Mn3Cu5 (P2/m) (on the lattice of Mn3Pd5) was studied in PBEsol, where its DOS near E_F (about ±0.4 eV) equals 0.724 states/eV per atom and its maximum atom-resolved spin moment equals 3.833 μB.
Li1 Na1 Nb2 Te4 (P-3m1, No. 164) was studied in r2SCAN, where its V/N equals 24.1 Å³ per atom.
Cd5HgS5Te (P3m1) (at 4 GPa) was studied in PBEsol, where its V/N equals 24.6 Å³ per atom.
Within PET-OMAD-S (machine-learned potential), Ga1 In2 N7 Sc4 (I4mm, No. 107) (remark: without LO-TO splitting) is found to have a highest optical phonon frequency at Γ of 691 cm⁻¹.
Within vdW-DF3-opt1, Ir1 P1 Y1 (P-6m2, No. 187) is found to have a C13 of 99.75 GPa, a C33 of 141.5 GPa, a C44 of 55.80 GPa, a Poisson's ratio (Hill) of 0.344, a longitudinal wave speed c_L in a polycrystal of 4.755 km/s and a S-wave velocity of the polycrystalline material of 2.318 km/s.
Within PBEsol, Bi1 Ca1 O3 (R-3, No. 148) is found to have a V/N of 15.0 Å³ per atom.
A freestanding sheet of SnO (tin(II) oxide) was studied in HSE06, where its calculated band gap equals 3.98 eV.
Within PBEsol+D3(BJ), Ba5Sb2OTe (P4/mmm) (remark: doubtful: it includes the strain energy of another functional's geometry) is found to have a ΔH_f of -1.56 eV/atom.
Al1 Co4 In1 Ti2 (P4/mmm, No. 123) was studied in SCAN (remark: doubtful), where its DOS near E_F (about ±0.2 eV) equals 0.304 states/eV per atom, its spin polarisation of the electronic states near the Fermi level equals 83.79 % and its maximum atom-resolved spin moment equals 0.964 μB.
27H-carborundum (P3m1, No. 156) (-0.5% (0001) biaxial strain) was studied in r2SCAN+D3(BJ)-ATM, where its V/N equals 10.2 Å³ per atom. Measurements on unstrained SiC (R3m) find a volume of 10.36 Å³/atom (diffraction).
Within PBEsol, Ba1 O4 Pb3 (P-62c, No. 190) is found to have a ΔH_f of -1.56 eV/atom.
Br1 Cl1 F1 H3 Pb1 (Pnma, No. 62) (at 4 GPa) was studied in r2SCAN+D3(BJ), where its wavenumber of the lowest-lying optical phonon at the Brillouin zone centre (negative if imaginary) equals 26.82 cm⁻¹.
Cu2SiTe3 (Cm) (Cm order) was studied in PBEsol, where its ΔH_f equals 0.01 eV/atom.
Within AK13, Bi1 Cd2 P1 Se6 (Cmc21, No. 36) is found to have a CBM effective mass of 0.87 mₑ.
Ti5Sn (Cmmm) was studied in r2SCAN+SOC (remark: doubtful: the average over energy may be far from the value at the Fermi level itself, and can even change the other way), where its DOS near E_F (about ±0.2 eV) equals 1.058 states/eV per atom.
Co3 Pd1 (Pmmn, No. 59) was studied in PBEsol, where its V/N equals 11.6 Å³ per atom.
Co4 Fe1 Mn1 Pt6 (Pmm2, No. 25) was studied in HSE06 (remark: doubtful: it relaxed to a cell whose proportions differ from the given one's by over 8%), where its V/N equals 14.4 Å³ per atom.
Ni2 Pt5 Ru1 Ti2 (P4/mmm, No. 123) was studied in PBEsol, where its DOS near E_F (about ±0.2 eV) equals 1.212 states/eV per atom, its spin polarisation of the electronic states near the Fermi level equals -12.81 %, its modulus of rigidity (Hill average) equals 112.3 GPa, its VRH Young's modulus equals 293.0 GPa, its C11 equals 405.3 GPa and its C12 equals 149.2 GPa.
Within r2SCAN, La6 O12 U1 (R-3, No. 148) (+1.5% (0001) biaxial strain) is found to have a static ε_r of 19.0.
Within PBEsol, Al4 Mg1 Y1 (F-43m, No. 216) is found to have a compression modulus of 74 GPa.
Within r2SCAN, Cr3 Mg1 Te8 V1 (R3m, No. 160) is found to have a V/N of 27.9 Å³ per atom.
MoRh2 (I4/mmm) was studied in r2SCAN, where its V/N equals 14.3 Å³ per atom.
S9 Te1 V1 W4 (R3m, No. 160) was studied in rev-vdW-DF2, where its DOS near E_F (about ±0.4 eV) equals 0.174 states/eV per atom, its spin polarisation of the electronic states near the Fermi level equals -17.77 % and its maximum atom-resolved spin moment equals 0.694 μB.
Within MN12-SX, CaP2GeO6 (R-3) (on the lattice of CaB2GeO6) is found to have a calculated E_g (direct) of 4.651 eV.